DFT results

formula  space group  case  functional  mean atomic volume [Å^3/atom]  measured
cubic SrSnO3  Pm-3m  +2% uniaxial strain along [001]  rigid-ion Morse (force field)  14  unstrained SrSnO3 (Pnma): volume = 13.13 Å³/atom (diffraction)
TiAsCl  P3m1, #156  +2% (0001) biaxial strain  optB88-vdW  23  -
SrSbSe₂F  P4/nmm, #129  -2.4% (001) biaxial strain  PBE+D3(BJ)  23  -
Ga3AlP2As2  Pm  +0.8% biaxial strain in the (001) plane  DFT-PBE  22  -
AgCu₂Al₆  P2/m, #10  -  DFT-PBEsol  17  -
Si2GeO6  C222  -1% biaxial strain in the (001) plane  DFT (r2SCAN)  14  -
Li₂CrFeO₄  I4̄m2, #119  -  MACE-MPA-0 (machine-learned potential)  9  -
AlW₂  Fmmm, #69  -  MACE-MPA-0 (machine-learned potential)  15  -
SnSi9  I-4m2  -  MACE-MPA-0 (machine-learned potential)  22  -
rock-salt lead monotelluride  Fm3̄m, #225  -  DFT (LDA)  32  volume = 33.61 Å³/atom (298 K, diffraction)
Fe₃CoPt₄Ni₄  Pmm2, #25  -  EAM (force field)  12  -
Si₃CGe₂  I4̄m2, #119  -  r²SCAN+rVV10  17  -
FeCoB₂  Pmc2₁, #26  -  SevenNet-0 (machine-learned potential)  8  -
Sr₂HfPbO₆  I4/m, #87  -  DFT (r2SCAN)  14  -
zinc-blende gallium monoarsenide  F4̄3m, #216  -  DFT-PBE  24  volume = 22.59 Å³/atom (diffraction)
Ru₄PdNi₃Si₄  Pm, #6  uniaxial [010] strain of -1%  DFT-PBEsol  12  -
PbSnSeTe  P4/mmm, #123  uniaxial [100] strain of -1.5%  DFT-PBE  31  -
FeCo3Ni  Cm  -2.25% biaxial strain in the (001) plane  PET-OMat-S (machine-learned potential)  11  -
Al₄NbRu₅  P4/m, #83  -  CHGNet 0.3.0 (machine-learned potential)  14  -
Ca₂ScNbO₆  Pmm2, #25  -  DFT-PBEsol  13  -
Fe₅Ni  C2/m, #12  uniaxial [010] strain of -1.2%  PET-OMat-S (machine-learned potential)  12  -
SiGe  I4̄m2, #119  uniaxial [110] strain of +2%  DFT (r2SCAN)  22  -
ferroselite (iron diselenide)  -  +2% (010) biaxial strain  DFT-PBE  17  unstrained FeSe2 (Pnnm): volume = 16.58 Å³/atom (diffraction)
Si₃C₂Ge  P3m1, #156  -  WC  13  -
Ge₂SiN₄  Pm, #6  uniaxial [010] strain of -1%  PET-OMAD-S (machine-learned potential)  12  -
In₂GaAl₃N₆  P3m1, #156  at a pressure of 2.5 GPa  DFT-PBE  12  -
GeSSe  P3m1, #156  -  PBE+D3(BJ)  21  -
InGaAsSb  R3m, #160  +3.6% (0001) biaxial strain  PBE+D3(BJ)  30  -
gadolinium scandium oxide  Pnma, #62  +2% (001) biaxial strain  DFT-PBE  13  unstrained GdScO3 (Pnma): volume = 12.47 Å³/atom (diffraction)
Pb₂SnTiO₆  Fm3̄m, #225  -  SevenNet-0 (machine-learned potential)  13  -
Mg₂SnSiN₄  C2, #5  +2.4% (001) biaxial strain  DFT (r2SCAN)  12  -
Ni₃Zn₂Al  P4/mmm, #123  uniaxial [110] strain of -2.4%  PET-OMAD-S (machine-learned potential)  12  -